{"formula": "rhombohedral ordered Mg₀.₂Hg₀.₂Zn₀.₆S", "sg": "R3m", "xc": "PET-OMAD-S (machine-learned potential)", "E_form [eV atom⁻¹]": -0.79}
{"formula": "trigonal Hg₂Cd₄SeS₅", "sg": "P3m1", "xc": "DFT (PBE)", "E_form [eV atom⁻¹]": -0.46}
{"formula": "hexagonal Ni₇Si₄", "sg": "P-6m2", "xc": "DFT (PBE)", "E_form [eV atom⁻¹]": -0.47}
{"formula": "orthorhombic AlSc₂YN₄", "sg": "Pmm2", "xc": "r2SCAN+rVV10", "E_form [eV atom⁻¹]": -1.85}
{"formula": "monoclinic Ge₂ScBiSeTe₄", "sg": "Cm", "xc": "DFT (PBE)", "remark": "doubtful: it includes the strain energy of another functional's geometry", "E_form [eV atom⁻¹]": -0.41}
{"formula": "YSc2Al2GaN6", "sg": "C2", "xc": "DFT (PBE)", "E_form [eV atom⁻¹]": -1.15}
{"formula": "monoclinic ordered GeS₀.₂₅Se₀.₆₂₅Te₀.₁₂₅", "sg": "Pm", "xc": "rev-vdW-DF2", "E_form [eV atom⁻¹]": -0.25}
{"formula": "Hf3ZrS5Se3", "sg": "Pm", "case": "sheet, 1 layer", "xc": "r2SCAN+rVV10", "remark": "doubtful: it includes the strain energy of another functional's geometry", "E_form [eV atom⁻¹]": -1.69}
{"formula": "HfSn4S10", "sg": "C2/m", "case": "sheet, 1 layer", "xc": "optB88-vdW", "remark": "doubtful: the k-mesh, or the interpolation on it, may be too coarse", "E_form [eV atom⁻¹]": -0.61}
{"formula": "monoclinic ordered Sn₀.₅Ge₀.₅Bi₂Te₄", "sg": "C2/m", "xc": "r2SCAN+rVV10", "remark": "doubtful: it includes the strain energy of another functional's geometry", "E_form [eV atom⁻¹]": -0.23}
{"formula": "tetragonal Ti₂PbBaO₆", "sg": "I4mm", "xc": "DFT (PBEsol)", "E_form [eV atom⁻¹]": -2.80}
{"formula": "cubic ordered PbTe₀.₇₅Se₀.₂₅", "sg": "Pm-3m", "xc": "DFT (PBE)", "E_form [eV atom⁻¹]": -0.43}
{"formula": "rhombohedral CrTiCl₆", "sg": "R3", "case": "freestanding sheet, 1L", "xc": "rev-vdW-DF2", "E_form [eV atom⁻¹]": -1.46}
{"formula": "cubic BiNa₃", "sg": "Fm-3m", "xc": "DFT-LDA", "remark": "doubtful: it includes the strain energy of another functional's geometry", "E_form [eV atom⁻¹]": -0.43, "measured": "BiNa3 (P63/mmc): formation enthalpy -190.5 kJ/mol"}
{"formula": "ordered GaTe₀.₁₂₅Se₀.₃₇₅S₀.₅", "case": "freestanding sheet", "xc": "SevenNet-0 (machine-learned potential)", "E_form [eV atom⁻¹]": -0.58}
{"formula": "cubic BAs", "sg": "F-43m", "xc": "PET-OMAD-S (machine-learned potential)", "E_form [eV atom⁻¹]": -0.02}
{"formula": "AuS", "sg": "P63mc", "xc": "DFT (PBEsol)", "E_form [eV atom⁻¹]": 0.19}
{"formula": "Fe2P-type Pt₂Ge", "sg": "P-62m", "xc": "r2SCAN meta-GGA", "E_form [eV atom⁻¹]": -0.36}
{"formula": "SnGeSe2", "sg": "P21/m", "case": "sheet, 1 layer", "xc": "PET-OMAD-S (machine-learned potential)", "remark": "doubtful: it includes the strain energy of another functional's geometry", "E_form [eV atom⁻¹]": -0.24}
{"formula": "SnGeSb4Te2Se6", "case": "sheet", "xc": "PET-OMAD-S (machine-learned potential)", "E_form [eV atom⁻¹]": -0.21}
{"formula": "monoclinic ordered Pt₃Si₁.₅Ge₀.₅", "sg": "C2/m", "xc": "DFT (PBEsol)", "E_form [eV atom⁻¹]": -0.63}
{"formula": "rhombohedral BiSbTe₃", "sg": "R3m", "xc": "r2SCAN+rVV10", "remark": "doubtful: it includes the strain energy of another functional's geometry", "E_form [eV atom⁻¹]": -0.19}
{"formula": "CdTeMoO6", "sg": "P-421m", "case": "sheet, 1 layer", "xc": "DFT (PBE)", "remark": "doubtful: it includes the strain energy of another functional's geometry", "E_form [eV atom⁻¹]": -1.42}
{"formula": "monoclinic ordered Hf₀.₅Ti₀.₅O₂", "sg": "C2/m", "xc": "WC", "remark": "doubtful: it includes the strain energy of another functional's geometry", "E_form [eV atom⁻¹]": -3.32, "measured": "HfTiO4 (orthorhombic alpha-PbO2 type, disordered, Pbcn): formation enthalpy -2034 kJ/mol (powder, 298 K, oxide-melt solution calorimetry with tabulated oxide enthalpies)"}
{"formula": "tetragonal Cu₂Pt", "sg": "I4/mmm", "xc": "PET-OMat-S (machine-learned potential)", "E_form [eV atom⁻¹]": -0.12}
{"formula": "Be3LaYAs4", "sg": "P-6m2", "xc": "DFT (PBE)", "E_form [eV atom⁻¹]": -0.54}
{"formula": "Si2GeN4", "sg": "P1", "xc": "r2SCAN meta-GGA", "remark": "doubtful: it includes the strain energy of another functional's geometry", "E_form [eV atom⁻¹]": -0.93}
{"formula": "cubic Zn₃Na₂Te₄", "sg": "P-43m", "xc": "rSCAN", "E_form [eV atom⁻¹]": -0.57}
{"formula": "hexagonal In₅Mg", "sg": "P-62m", "xc": "DFT (PBE)", "E_form [eV atom⁻¹]": -0.01}
{"formula": "AgInS2", "sg": "Pna21", "xc": "DFT-LDA", "remark": "doubtful: it includes the strain energy of another functional's geometry", "E_form [eV atom⁻¹]": -0.50}
{"formula": "rock-salt PbTe", "sg": "Fm-3m", "xc": "SevenNet-0 (machine-learned potential)", "E_form [eV atom⁻¹]": -0.44, "measured": "formation enthalpy -16.5 kcal/mol (NaCl type, 298 K)"}
{"formula": "orthorhombic FeTeS", "sg": "Pmn2₁", "xc": "r2SCAN meta-GGA", "remark": "doubtful: it includes the strain energy of another functional's geometry", "E_form [eV atom⁻¹]": -0.20}